Q: What does hybrid DFT (HSE06) give for ZnNaP (P6_3/mmc, #194)?
A: The computed VBM–CBM gap is 2.03 eV.

Q: What does hybrid DFT (HSE06) give for Na5KO3 (R-3m, #166)?
A: The computed VBM–CBM gap is 2.61 eV.

Q: What does hybrid DFT (HSE06) give for NbAgLu2O6 (R3, #146)?
A: The computed VBM–CBM gap is 4.42 eV.

Q: What does hybrid DFT (HSE06) give for TlMgVO4 (P63)?
A: The computed VBM–CBM gap is 4.95 eV.

Q: What does DFT (r2SCAN) give for Cu3FeSb2 (I-42d, #122)?
A: The computed VBM–CBM gap is 0.00 eV.

Q: What does HSEsol give for Sc2IBr2 (C2/m)?
A: The computed VBM–CBM gap is 1.00 eV.

Q: What does hybrid DFT (HSE06) give for MgSr2As2 (Cmc2_1, #36)?
A: The computed VBM–CBM gap is 1.84 eV.

Task: estimate the r²SCAN+U result for double perovskite RuNiNd2O6 (remark: 4f levels left out).
Answer: computed VBM–CBM gap 0.54 eV

Q: What does hybrid DFT (HSE06) give for Na2AgBr3 (P4/nmm)?
A: The computed VBM–CBM gap is 3.05 eV.

Q: What does hybrid DFT (HSE06) give for MoAl2O6 (P4_2/mnm, #136)?
A: The computed VBM–CBM gap is 2.21 eV.

Q: What does r²SCAN+U give for TeO3 (R-3, #148) (NSP calculation)?
A: The computed VBM–CBM gap is 3.03 eV.
When TeO3 (R-3c) is measured, the band gap is 3.1 eV (reanalysis of a published diffuse reflectance spectrum).

Task: estimate the HSEsol result for InBaLiP2 (I-4m2, #119).
Answer: computed VBM–CBM gap 1.07 eV